BiFeO2S in P4mm, neutral F interstitial, 30-atom cell, from the pure elements
functional: r2SCAN
remark: doubtful: it includes the strain energy of another functional's geometry
ΔEf: -0.99 eV

GeSn3O8 in Immm
functional: rigid-ion Morse (force field)
average volume per atom: 11.3 Å3/atom

AgSe in C2/c, (010) surface, 4.1 Å film
functional: PBE
electronic density of states at the Fermi level N(EF): 1.050 states/eV per atom

tetragonal Na2CaOF2 in No. 123, neutral calcium vacancy (V_Ca), 24-atom cell
functional: optB88-vdW
remark: doubtful: the moment doesn't fit the electron count, so bands are partly filled on this k-mesh
M_tot per cell: 1.333 μB
highest spin magnetic moment among all atomic sites: 0.550 μB

CdZnSeTe in Pmm2, As substituting for Se, 1 in 8
functional: PBE
remark: doubtful
M_tot per cell: 0.218 μB
highest spin magnetic moment among all atomic sites: 0.029 μB

monoclinic TiV3O8 in No. 12, bismuth incorporated on the vanadium sublattice (Bi_V) (site 2 of 2), 1 in 9
functional: HSE03
M_tot per cell: 7 μB
highest spin magnetic moment among all atomic sites: 0.816 μB

hexagonal NiCu in No. 187
functional: EAM (force field)
average volume per atom: 11.5 Å3/atom

monoclinic HfZrO4 in No. 4, (001) facet, 10.6 Å film
functional: HSE06@PBE
ionisation energy: 5.47 eV

fcc Ni
functional: PBEsol
net magnetization: 0.64 μB per atom
lab value: saturation moment per atom 0.61 μB (fcc)

monoclinic YSc3In2P2N4 in No. 12
functional: LDA
average volume per atom: 14.6 Å3/atom

orthorhombic CoNiCu in No. 44, (010) facet, 9.0 Å film
functional: r2SCAN
mean density of states in a window of roughly ±0.2 eV centred on EF: 0.823 states/eV per atom
spin polarization ratio near the Fermi energy: -65.30 %
highest spin magnetic moment among all atomic sites: 2.064 μB

rutile MnO2
functional: PW91
remark: not the ground state
average volume per atom: 9.5 Å3/atom
lab value: volume 9.24 Å³/atom (diffraction)

MnHgTe2 in R3m, (11-20) surface, 4.5 Å film
functional: PBEsol
remark: not the ground state
surface energy: 0.26 J/m2

rhombohedral MgAl2O4 in No. 160, germanium incorporated on the aluminum sublattice (Ge_Al) (6-fold site), 25% Ge
functional: revPBE
calculated largest gap near EF: 2.314 eV
calculated energy of the lowest unoccupied state relative to the highest occupied state: 0.000 eV

monoclinic SnGeSi14 in No. 8
functional: PBEsol
energy of mixing ΔE_mix (reference states: GeSi7 and SnSi7, both in space group C2/m): 2.381 meV/atom

LiCl, (10-10) film, about 14 Å thick, with F for the outermost Cl
functional: PBE
E_vac − E_CBM: 1.30 eV

alpha-Al2O3 in R-3c
functional: PBE0
calculated E_gap: 8.75 eV
lab value: band gap 9.25 eV (sapphire)

monoclinic HfO2, (010) facet, 7.8 Å film
functional: HSE06@PBE
calculated direct band gap: 3.401 eV
lab value: bulk HfO2 (monoclinic, P21/c): smallest direct gap 5.61 eV (powder, 300 K, diffuse reflectance)

monoclinic SiO2 in No. 9, (010) facet, 13.2 Å film
functional: PBE
surface energy: 1.76 J/m2
lab value: SiO2 (amorphous): mean surface energy 0.27 J/m² (surface enthalpy)

Ga in Cmce, neutral Ga vacancy, 32-atom cell
functional: optB88-vdW
mean density of states in a window of roughly ±0.4 eV centred on EF: 0.317 states/eV per atom

wurtzite ZnSe in P63mc, (11-20) surface, 8.1 Å film
functional: Stillinger-Weber (force field)
surface energy: 0.95 J/m2
lab value: ZnSe (F-43m): surface energy 0.6 J/m² ((110) face, fracture energy, fracture experiments)

tetragonal RuCuAl4 in No. 97
functional: WC
average volume per atom: 15.2 Å3/atom

rhombohedral Y2ScInN4 in No. 166, calcium incorporated on the scandium sublattice (Ca_Sc), 1 in 4
functional: PBEsol
length of lattice vector a: 3.375 angstrom
c: 32.28 angstrom
⟨dNN⟩ (dopant site, 6-fold coordination): 2.423 angstrom
relative change in mean atomic volume: 1.596 %

tetragonal HfTa2C3 in No. 139
functional: r2SCAN
mean density of states in a window of roughly ±0.2 eV centred on EF: 0.275 states/eV per atom